Simulation summary

| Crystal | Space group | System | experiment | Functional | Remark | Result |
|---|---|---|---|---|---|---|
| CuMg5 (10-10) surface | P-62m | film thickness 4.6 Å | - | rVV10 | - | workfunction 3.6 eV |
| BiTlLiCs (11-20) surface | R3m | film thickness 7.3 Å | - | HSE06 | - | E_vac − E_VBM 3.3 eV |
| AgCu5 | Amm2 | (010) surface, 3.9 Å film | - | r2SCAN | - | mean nearest-neighbor separation 2.442 Å; film thickness (nucleus to nucleus) 2.937 Å; shortest interatomic distance d_min 2.362 Å |
| Hf2V3Rh | R-3m | neutral Rh-on-V antisite, 24-atom cell | - | HISS | - | average DOS within approximately ±0.4 eV of the Fermi level 0.506 states/eV per atom |
| ZnO | I4cm | - | ZnO (phase not stated): band gap 3.37 eV (intrinsic ZnO) | r2SCAN | - | calculated largest energy gap near the Fermi level 1.370 eV; calculated HOMO-LUMO energy gap ΔEHL 1.370 eV |
| Al2GaCr | I4/mmm | W_Cr defect, 1-in-8 replacement | - | r²SCAN+rVV10 | - | average DOS within approximately ±0.4 eV of the Fermi level 0.279 states/eV per atom; spin polarization near EF -11.42 %; cell spin magnetic moment 1.034 μ_B; maximum atom-resolved spin moment 2.877 μ_B |
| Ag2GeTe3 | Cc | - | - | HSEsol+SOC | - | calculated direct band gap 0.161 eV |
| BSe | R3m | freestanding sheet, number of layers: 2 | - | MACE-MPA-0+D3(BJ) (machine-learned potential) | - | energy of cleavage 0.1 J m⁻² |
| D022 Al3V | - | Ag_Al defect (site 1 of 2), 1-in-27 replacement | - | r2SCAN | - | unit-cell edge length a 3.757 Å; c 8.247 Å; average distance from the dopant site to its 12 nearest neighbors 2.763 Å; change in average atomic volume 0.759 % |
| BeHgMgS3 (11-20) surface | P3m1 | film thickness 5.8 Å | - | r2SCAN | - | mean nearest-neighbor separation 2.235 Å; film thickness (nucleus to nucleus) 4.488 Å; shortest interatomic distance d_min 2.027 Å |
| Ti10VSb5 | C2 | neutral Ti vacancy (6-fold site), 32-atom cell, from the pure elements | - | HSE06 | doubtful: it includes the strain energy of another functional's geometry | defect formation enthalpy ΔHf 1.4 eV |
| Ga4YLaCa2Ge4 | C2/m | - | - | MACE-MPA-0 (machine-learned potential) | - | ΘD (elastic) 306.5 K |
| MnBaF4 | Cmc21 | Fe_Mn defect, 1-in-4 replacement | - | PBEsol | not the ground state | cell spin magnetic moment 19 μ_B; maximum atom-resolved spin moment 4.284 μ_B |
| NiCo2Si3 (11-20) surface | P-3m1 | film thickness 7.8 Å | - | r2SCAN | - | mean nearest-neighbor separation 2.323 Å; film thickness (nucleus to nucleus) 5.997 Å; shortest interatomic distance d_min 2.273 Å |
| LiCNS | Pnma | - | a = 12.151, b = 3.736 Å (single crystal, single-crystal X-ray diffraction, on the paper's own axes) | HSE06 | - | unit-cell edge length a 12.56 Å; lattice constant b 3.710 Å; c 5.300 Å |
| PtRh3 | P63/mmc | - | - | r²SCAN+SOC | - | average volume per atom 14 A^3/atom |
| Ga3PtMg3Ge2 | P-62m | As_Ge defect, x_As = 25% | - | TPSS | - | average DOS within approximately ±0.4 eV of the Fermi level 0.243 states/eV per atom |
| Al2GaCo3 | P4/mmm | Cu_Ga defect, 1-in-4 replacement | - | r2SCAN | - | average DOS within approximately ±0.4 eV of the Fermi level 0.392 states/eV per atom |
| HfIr3B4 | P-3 | neutral Ir vacancy, 48-atom cell | - | r2SCAN | - | average outward displacement of the defect's nearest neighbors -0.191 Å; max. displacement of host atoms 0.930 Å |
| LaAuGe | P-6m2 | (11-20) surface, 8.8 Å film | - | PBEsol | - | average DOS within approximately ±0.2 eV of the Fermi level 0.676 states/eV per atom |
| Hf2PdNi9 | P4/mmm | neutral Pd vacancy, 48-atom cell, from the pure elements | - | PBEsol | - | defect formation enthalpy ΔHf 1.8 eV |
| Rh5Y4Ca | P4/mmm | - | - | PBEsol | - | average volume per atom 19 A^3/atom |
| SnSc4C2Se | P-6m2 | neutral Se_Sn defect, relative to the pure elements, supercell of 32 atoms | - | r2SCAN | - | defect formation enthalpy ΔHf -0.9 eV |
| AuAgCs2Cl2Br4 | I4/mmm | I_Cl defect, 1-in-8 replacement | - | r2SCAN | - | energy of substitution 0.7 eV |
| NbTaBi2O8 | P2 | - | - | TASK | - | median energy of optical excitations 7.566 eV |
| 4H-SiC | P63mc | Ag substituting for Si (site 1 of 2), 6.25% Ag | - | PBEsol0 | - | calculated HOMO-LUMO energy gap ΔEHL 0.000 eV |
| HgCdMg2Se4 (010) surface | Cm | film thickness 8.6 Å | - | HSE06 | - | calculated direct band gap 2.571 eV |
| V4Ni2P3 | Amm2 | - | - | r2SCAN | - | lowest q = 0 optical phonon frequency ν_opt (minus sign if imaginary) 141.2 cm^-1 |
| HgMnC4N4S4 | I-4 | As_S defect, 1-in-8 replacement | - | mTASK | - | cell spin magnetic moment 11 μ_B; maximum atom-resolved spin moment 4.573 μ_B |
| YLaO2Te | I4mm | As_Te defect, 1-in-5 replacement | - | LDA | doubtful: differences from other cells or methods may come from unequal k-meshes, smearings or other settings | maximum atom-resolved spin moment 0.056 μ_B |
| Cd6Ru | Fm-3m | - | - | WC | - | calculated energy band gap 0.0 eV |
| HfMnSb2 | P-3m1 | - | - | HSE06 | - | average DOS within approximately ±0.2 eV of the Fermi level 0.298 states/eV per atom; spin polarization near EF -3.29 %; maximum atom-resolved spin moment 4.115 μ_B |